DFT results

In the lab, LiAlSi (F-43m) shows a volume of 17.38 Å³/atom (diffraction). LiAlSi in No. 216 was studied in DFT (r2SCAN), where its average volume per atom equals 17.3 Å^3/atom.

Within hybrid DFT (HSE06), Sc$_3$Ga$_5$O$_{12}$ in No. 230 is found to have a theoretical band-gap energy of 5.45 eV.

C15 ZrCo2 in Fd-3m was studied in DFT (r2SCAN), where its shear modulus μ equals 76 GPa and its modulus of elasticity equals 199 GPa.

Within r²SCANh, MgCrF$_6$ in No. 148 is found to have a theoretical direct gap E$_g$^dir of 2.33 eV, a crystal density of 3.30 g/cm3 and an energy above the lowest-energy combination of other phases of -44 meV atom⁻¹.

the (211) Ti$_2$Si surface in No. 140 was studied in DFT (r2SCAN), where its surface formation energy equals 2.30 J m⁻².

Within hybrid DFT (HSE06), LiSbTeO$_6$ in No. 146 is found to have a theoretical band-gap energy of 3.21 eV.

the (201) RuNbO$_4$ surface in No. 12 was studied in DFT (r2SCAN), where its surface formation energy equals 0.94 J m⁻².

Within DFT (r2SCAN), the (211) surface of LiMgN in F-43m is found to have a surface formation energy of 1.65 J m⁻².

Within PBEsol+DMFT at 600 K, paramagnetic, Ruddlesden–Popper Sr$_3$V$_2$O$_7$ is found to have a DMFT mass enhancement 1/Z of 1.90, a Sommerfeld constant per formula unit calculated within DMFT of 34.0 mJ/(mol K²), a maximum DMFT instantaneous local moment √⟨m_z²⟩ of 1.58 Bohr magnetons, a max. long-lived local moment m$_z$ (DMFT, PM phase) of 0.60 Bohr magnetons and a theoretical energy gap of the paramagnetic state from dynamical mean-field theory of 0.0 eV.

the (10$\bar{1}$0) Hf$_5$CuSn$_3$ surface in No. 193 was studied in DFT (r2SCAN), where its surface formation energy equals 1.47 J m⁻².

Li3FeAl2O6 in C2/m was studied in r²SCAN+U, where its highest magnetic moment on any atom equals 3.99 Bohr magnetons, its μ$_{0M}$ equals 0.00 T and its lowest energy among non-FM spin configurations, referenced to FM equals -1 meV per magnetic atom.

Within r²SCAN+DMFT at 600 K with a fixed double counting, paramagnetic, Zr5NbC6 in C2/m is found to have a band gap of the paramagnetic state from DMFT of 0.0 eV, a DMFT mass enhancement 1/Z of 1.01, a Sommerfeld constant per formula unit calculated within DMFT of 5.6 mJ/(mol K²), a maximum DMFT instantaneous local moment √⟨m_z²⟩ of 1.63 Bohr magnetons and a max. long-lived local moment m$_z$ (DMFT, PM phase) of 0.06 Bohr magnetons.